Simulation summary

tetragonal Co2SnTi (P4/mmm); mBEEF; total magnetic moment per atom 0.52 μB per atom [expt.: Co2SnTi (Fm-3m): saturation moment per atom 0.5 μB (low temperature compared to Tc, SQUID magnetometry)]
tetragonal Cr2LuO8Y (I-4m2), ferromagnetic (001) planes stacked antiferromagnetically; hybrid DFT (HSE06); total magnetic moment per atom 0.00 μB per atom
tetragonal Mn2SiV (P4/mmm); DFT (r2SCAN) (remark: doubtful); atomic volume 11.2 Å³/atom
GeAs4S7 (P-3m1); TASK; conduction-band effective mass 0.44 m_0
trigonal AlBaF6In (P312); hybrid DFT (HSE06); calculated energy gap 4.98 eV
hexagonal Ge2Hf3Nb3Si (P-62m); mBEEF; density of states within about 0.2 eV of the Fermi energy 0.513 states/eV per atom
tetragonal HfInPd2 (P4/mmm), uniaxial strain ∥ [100]: +0.75%; DFT (r2SCAN) (remark: without LO-TO splitting); highest Γ-point phonon frequency 164 cm⁻¹
tetragonal AlCl4Cs2F4Sc (I4/mmm), same cell size and shape as Rb2ScAlF4Cl4; hybrid DFT (HSE06); average nearest-neighbor distance ⟨d_NN⟩ 2.269 Å; average distance from the Cs site to its 8 nearest neighbors 3.327 Å
CrBO4 (I-4); PET-OMat-S (machine-learned potential); atomic volume 13.2 Å³/atom
trigonal S2Se4Sn2Ti (P3m1), under an applied pressure of 3 GPa; HSEsol; calculated energy gap 0.44 eV
tetragonal Al6MoNb (P4/mmm); hybrid DFT (HSE06); second-order elastic constant C33 285.3 GPa; second-order elastic constant C44 108.1 GPa; VRH Poisson's ratio 0.228; polycrystalline longitudinal elastic wave velocity v_l 7.549 km s⁻¹; transverse elastic wave velocity in the polycrystal 4.479 km s⁻¹; elastic Debye temperature θ_D 595.4 K
trigonal Cu5MgS5Se (P3m1), -1.5% (0001) biaxial strain; MS-PBEl; density of states within about 0.4 eV of the Fermi energy 0.675 states/eV per atom; strain energy per atom 3.583 meV/atom; half-trace of the in-plane stress tensor (compression negative) -1.592 GPa
orthorhombic Ni6Pd2SbSn3 (Pmm2); vdW-DF-cx (remark: doubtful: it includes the strain energy of another functional's geometry); E_f -0.10 eV per atom
tetragonal O2Rb5RhTe (P4/mmm), same cell size and shape as Rb5RhSeO2; DFT (r2SCAN); compression modulus 27 GPa
monoclinic Au4Zn3Zr2 (C2/m); DFT (PBEsol); density of states within about 0.2 eV of the Fermi energy 0.428 states/eV per atom
KLaHf2O6 (Fm-3m); LAK (remark: doubtful: it includes the strain energy of another functional's geometry); E_f -3.60 eV per atom
tetragonal GeNi2SiSr (I4mm); DFT-LDA (remark: doubtful: it includes the strain energy of another functional's geometry); E_f -0.61 eV per atom
tetragonal Fe2NbZr3 (P4/mmm), same cell size and shape as Ti3NbFe2; DFT (PBEsol); compression modulus 294 GPa
monoclinic Ag2AsS4Sc (P2/m); DFT (PBEsol); absorption edge at α = 10 μm⁻¹ 1.329 eV; spectral reflectance at 589 nm 50.59 %; n at 589 nm 4.632; imaginary refractive index (589 nm) 2.404; n at 193 nm 1.383; imaginary refractive index (193 nm) 1.849
tetragonal Ag2BeGeS4 (I-4); MS2 (remark: doubtful); hole effective mass m_h* harmonically averaged over directions 0.798 m_0
monoclinic NaO8S2Sc (C2/m); DFT (PBEsol); atomic volume 13.3 Å³/atom
AlN (Fmm2); hybrid DFT (HSE06); calculated E_g (direct) 3.145 eV [expt.: AlN (F-43m): smallest direct gap 5.93 eV (film, spectroscopic ellipsometry)]
tetragonal ordered InAs0.5P0.5 (P4/mmm), under +1.5% shear between [001] and [110]; DFT (PBEsol) (remark: doubtful: the k-mesh, or the interpolation on it, may be too coarse); strain energy per atom 0.199 meV/atom; τ 0.279 GPa
tetragonal Bi2GeS4 (I-4m2); DFT (r2SCAN); E_f -0.24 eV per atom
orthorhombic NSnZr3 (Cmcm); DFT (PBEsol); wavenumber of the lowest-lying optical phonon at the Brillouin zone centre (negative if imaginary) 99.74 cm⁻¹
Pd4Al3Ga3 (Pc); PET-OMAD-S (machine-learned potential); compression modulus 126 GPa
CoCu4Al7 (Cmm2), at 8 GPa; DFT (PBEsol); atomic volume 13.0 Å³/atom
monoclinic Ag2HgSSnTe3 (Cc); DFT (r2SCAN); atomic volume 31.5 Å³/atom
rhombohedral Hf2S6V (R-3), -3% (0001) biaxial strain; PBEsol+SOC; calculated energy gap 0.00 eV
trigonal SnTe2Zn (P3m1); r2SCAN+D3(BJ); Voigt–Reuss–Hill shear modulus 12.91 GPa; E_VRH 32.94 GPa; second-order elastic constant C11 63.62 GPa; second-order elastic constant C12 24.52 GPa; second-order elastic constant C13 10.66 GPa
tetragonal Al4CoIr2Ni (P4/mmm); DFT (PBEsol); E_f -0.79 eV per atom
cubic Au3HfNaTe4 (P-43m), (001)-plane biaxial strain: +3.6%, cell clamped out of plane; PET-MAD-S 1.6+D3(BJ) (machine-learned potential); strain energy per atom 21.23 meV/atom; half-trace of the in-plane stress tensor (compression negative) 2.765 GPa